Calculated properties

crystal; symmetry; system; measured; theory; remark; result
MgGaAlSe4; I-4; at p = 2 GPa; -; PBEsol; -; V/N 23.8 Å³ per atom
Cd2V3O8; C2/m; -; -; r²SCAN; -; magnetic moment per atom 0.23 Bohr magnetons per atom
Mo2S3Se; P3m1; -3% uniaxial strain along [1-100]; -; MACE-MPA-0+D3(BJ) (machine-learned potential); -; V/N 18.1 Å³ per atom
Hg3S2Se; P3m1; at 6 GPa; -; PBE; -; minimum optical phonon frequency ω_min at the Γ point (imaginary modes negative) 10.17 cm⁻¹
MoSeTe; P-6m2; -; -; r²SCAN; -; harmonic mean of the directional hole effective masses 1.000 mₑ
SnPbSi6; R3m; -; -; SCAN; doubtful: it includes the strain energy of another functional's geometry; enthalpy of formation 0.24 eV per atom
SbB3N4; Pmm2; -; -; PBE+D3(BJ); -; V/N 13.1 Å³ per atom
Rb3CrGe2O7; P6_3/mmc; -; -; r²SCAN; -; magnetic moment per atom 0.23 Bohr magnetons per atom
MgZn2O3; Cmc2_1; 56% unlike-species pairs, Cmc21 ordering; -; PBE+D3(BJ); doubtful: it includes the strain energy of another functional's geometry; energy relative to the Cmc21 ordering with 33% unlike pairs -2.196 meV per atom
BiInSe3; -; sheet; -; PBEsol; -; "unit-cell parameter a 4.025 Å; average nearest-neighbor distance ⟨d_NN⟩ 2.779 Å; distance between the outermost atomic planes 6.650 Å; shortest Se nearest-neighbour distance 2.662 Å; longest Se–neighbour distance in the first coordination sphere 3.045 Å"
sodalite-type Ca4Al6O13; -; (001) in-plane biaxial strain of -2%; -; PBE; doubtful; harmonic mean of the directional hole effective masses 5.601 mₑ
Ca2SbI; P3m1; -; -; PBEsol; without LO-TO splitting; maximum zone-center phonon frequency (no LO-TO splitting) 212 cm⁻¹
marcasite-type RuSb2; -; (001) in-plane biaxial strain of +1.2%; unstrained RuSb2 (Pnnm): volume 21.05 Å³/atom (diffraction); SCAN; -; V/N 21.5 Å³ per atom
Ga4SnO8; C2/m; -; -; PBE0@PBE; -; calculated direct band gap 4.671 eV
Sn2SSe; -; atomically thin sheet; -; PBEsol; -; ionization energy 4.29 eV
Hf2RuNb2N5; R3m; -; -; PBEsol; doubtful; N(E) within ~0.2 eV of E_F 0.264 states/eV per atom